First-principles data

Experimentally, Ge1 La1 Pt1 (I41md) has a = 4.266, c = 14.955 Å (powder XRD). At the GGA-PBEsol level, tetragonal Ge1 La1 Pt1 (#109) shows a lattice constant a of 4.245 Å, a lattice constant c of 14.92 Å, a density of 10.04 g/cm³, a mean distance to the nearest neighbour of 2.721 Å and a shortest distance between two atoms of 2.465 Å.